Computed values

Q: What does DFT (PBEsol) give for V2Cu3Ni3 in Pmmm?
A: The unit-cell edge length a is 3.460 Å, the lattice parameter b is 3.600 Å, the unit cell dimension c is 7.422 Å, the density is 8.415 g/cc, the ⟨d_NN⟩ is 2.497 Å and the minimum first-shell coordination distance d_min of Cu is 2.497 Å.

Q: What does DFT (r2SCAN) give for CoNi3Si8 in Cmmm?
A: The unit-cell edge length a is 7.557 Å, the lattice parameter b is 10.70 Å, the unit cell dimension c is 3.782 Å, the density is 4.992 g/cc, the ⟨d_NN⟩ is 2.298 Å and the minimum first-shell coordination distance d_min of Co is 2.285 Å.

Q: What does hybrid DFT (HSE06) give for CaPdO3 in No. 194 (at a pressure of 12 GPa)?
A: The unit-cell edge length a is 5.083 Å, the unit cell dimension c is 5.143 Å, the density is 5.612 g/cc, the ⟨d_NN⟩ is 2.073 Å, the minimum first-shell coordination distance d_min of O is 1.956 Å and the longest O–neighbour distance in the first coordination sphere is 1.956 Å.

Q: What does DFT (r2SCAN) give for Co5Al6 in Immm (+0.8% uniaxial strain along [100])?
A: The unit-cell edge length a is 4.034 Å, the lattice parameter b is 5.553 Å, the unit cell dimension c is 11.97 Å, the density is 5.654 g/cc, the ⟨d_NN⟩ is 2.426 Å and the minimum first-shell coordination distance d_min of Al is 2.422 Å.

Q: What does hybrid DFT (HSE06) give for CsPbIBr2 in No. 36?
A: The unit-cell edge length a is 4.654 Å, the lattice parameter b is 16.03 Å, the unit cell dimension c is 11.45 Å, the density is 4.876 g/cc and the ⟨d_NN⟩ is 3.169 Å.

Task: estimate the DFT (r2SCAN) result for In6S7 in P21/m (-0.75% biaxial strain in the (010) plane).
Answer: unit-cell edge length a 9.099 Å, lattice parameter b 3.927 Å, unit cell dimension c 17.25 Å, density 5.031 g/cc, ⟨d_NN⟩ 2.600 Å and minimum first-shell coordination distance d_min of In 2.525 Å
As measured, In6S7 (P21/m) has a = 9.088 Å (on the paper's own axes).

Task: estimate the DFT (r2SCAN) result for Sc2CoRh3Sn2 in No. 69 (ε_[100] = +1.5%, uniaxial).
Answer: unit-cell edge length a 7.098 Å, lattice parameter b 8.465 Å, unit cell dimension c 8.608 Å, density 8.924 g/cc, ⟨d_NN⟩ 2.762 Å and minimum first-shell coordination distance d_min of Rh 2.762 Å

Q: What does hybrid DFT (HSE06) give for HgSb2SeSCl2 in Cm (-1% biaxial strain in the (100) plane)?
A: The unit-cell edge length a is 15.40 Å, the lattice parameter b is 3.883 Å, the unit cell dimension c is 7.621 Å, the density is 4.812 g/cc, the ⟨d_NN⟩ is 2.739 Å and the minimum first-shell coordination distance d_min of Hg is 3.506 Å.

Task: estimate the rVV10 result for C22H12N2O2S in No. 2 (at a pressure of 0.5 GPa).
Answer: unit-cell edge length a 6.998 Å, lattice parameter b 10.41 Å, unit cell dimension c 10.53 Å, density 1.635 g/cc, ⟨d_NN⟩ 1.206 Å and minimum first-shell coordination distance d_min of H 1.082 Å
In experiments on C22H12N2O2S (P-1), a = 7.175, b = 10.612, c = 10.682 Å (173.1 K, X-ray diffraction, on the paper's own axes).

Task: estimate the hybrid DFT (HSE06) result for Ba2MnP2O8 in No. 12 (biaxial ε_∥ = +0.8%, (001) plane).
Answer: unit-cell edge length a 12.30 Å, lattice parameter b 5.334 Å, unit cell dimension c 6.864 Å, density 3.968 g/cc, ⟨d_NN⟩ 1.759 Å and minimum first-shell coordination distance d_min of O 1.524 Å

Q: What does DFT (r2SCAN) give for Ba2BiVN4 in No. 99 (at a pressure of 8 GPa)?
A: The unit-cell edge length a is 4.002 Å, the unit cell dimension c is 8.337 Å, the density is 7.344 g/cc, the ⟨d_NN⟩ is 2.169 Å, the minimum first-shell coordination distance d_min of Bi is 2.243 Å and the longest Bi–neighbour distance in the first coordination sphere is 2.343 Å.

Task: estimate the r2SCAN+D3(BJ) result for C4H10N2S4 in No. 14.
Answer: unit-cell edge length a 4.071 Å, lattice parameter b 9.308 Å, unit cell dimension c 12.92 Å, density 1.457 g/cc, ⟨d_NN⟩ 1.218 Å and angle between the a and c axes of the conventional cell 93.85 deg

Task: estimate the DFT (PBEsol) result for FeCo2Pt4Ni in P2/m.
Answer: unit-cell edge length a 4.525 Å, lattice parameter b 2.671 Å, unit cell dimension c 8.802 Å, density 16.14 g/cc, ⟨d_NN⟩ 2.623 Å and angle between the a and c axes of the conventional cell 101.7 deg

Q: What does DFT (r2SCAN) give for Ca8Rh in No. 225?
A: The unit-cell edge length a is 11.21 Å, the density is 1.997 g/cc and the ⟨d_NN⟩ is 3.021 Å.

Q: What does r2SCAN+D3(BJ) give for VNbO5 in No. 129?
A: The unit-cell edge length a is 6.767 Å, the unit cell dimension c is 4.001 Å, the density is 4.057 g/cc, the ⟨d_NN⟩ is 1.779 Å, the minimum first-shell coordination distance d_min of V is 1.609 Å and the longest V–neighbour distance in the first coordination sphere is 1.609 Å.

Task: estimate the DFT (PBEsol) result for Ag2MnSeO6 in R3 (spins parallel).
Answer: unit-cell edge length a 4.957 Å, unit cell dimension c 16.49 Å, density 6.325 g/cc and ⟨d_NN⟩ 1.940 Å

Q: What does DFT (r2SCAN) give for GaAl4AsSb4 in No. 44?
A: The unit-cell edge length a is 4.306 Å, the lattice parameter b is 21.51 Å, the unit cell dimension c is 6.063 Å, the density is 4.375 g/cc and the ⟨d_NN⟩ is 2.590 Å.

Task: estimate the DFT (PBEsol) result for wolframite InTaO4 in No. 13 (ε_[100] = -2%, uniaxial).
Answer: unit-cell edge length a 4.744 Å, lattice parameter b 5.862 Å, unit cell dimension c 5.203 Å, density 8.259 g/cc, ⟨d_NN⟩ 1.966 Å and minimum first-shell coordination distance d_min of In 2.128 Å
In the lab, InTaO4 (wolframite, P2/c) shows a = 4.826, b = 5.775, c = 5.155 Å (powder XRD, on the paper's own axes).

Task: estimate the DFT (r2SCAN) result for AuCu3 in No. 139 (ε_[001] = +3%, uniaxial).
Answer: unit-cell edge length a 3.698 Å, unit cell dimension c 7.693 Å, density 12.24 g/cc, ⟨d_NN⟩ 2.615 Å, minimum first-shell coordination distance d_min of Cu 2.615 Å and longest Cu–neighbour distance in the first coordination sphere 2.668 Å

Task: estimate the DFT (r2SCAN) result for wolframite-type InVO4 in No. 13 (biaxial ε_∥ = +2.4%, (001) plane).
Answer: unit-cell edge length a 4.858 Å, lattice parameter b 5.771 Å, unit cell dimension c 4.853 Å, density 5.611 g/cc, ⟨d_NN⟩ 1.845 Å and minimum first-shell coordination distance d_min of O 1.752 Å
In experiments on unstrained InVO4 (phase not stated), the density is 4.61 g/cm³ (crystalline phase).

Q: What does DFT (r2SCAN) give for SrYAgSe3 in Cmcm (+1% biaxial strain in the (100) plane)?
A: The unit-cell edge length a is 4.160 Å, the lattice parameter b is 13.96 Å, the unit cell dimension c is 10.81 Å, the density is 5.513 g/cc, the ⟨d_NN⟩ is 2.748 Å and the minimum first-shell coordination distance d_min of Y is 2.910 Å.

Q: What does DFT (r2SCAN) give for Ni2SiO4 in Fd-3m?
A: The unit-cell edge length a is 8.042 Å, the density is 5.349 g/cc, the ⟨d_NN⟩ is 1.772 Å, the minimum first-shell coordination distance d_min of Ni is 2.060 Å and the longest Ni–neighbour distance in the first coordination sphere is 2.060 Å.
Measurements on it find a = 8.045 Å (293 K, diffraction) and a density of 5.35 g/cm³ (spinel).

Task: estimate the DFT (r2SCAN) result for PtCu6In in No. 187 (at a pressure of 7.5 GPa).
Answer: unit-cell edge length a 5.231 Å, unit cell dimension c 4.243 Å, density 11.41 g/cc, ⟨d_NN⟩ 2.549 Å, minimum first-shell coordination distance d_min of Cu 2.491 Å and longest Cu–neighbour distance in the first coordination sphere 2.740 Å

Task: estimate the PBE+U result for Eu2ZnAs2 in P63mc.
Answer: unit-cell edge length a 4.389 Å and unit cell dimension c 16.11 Å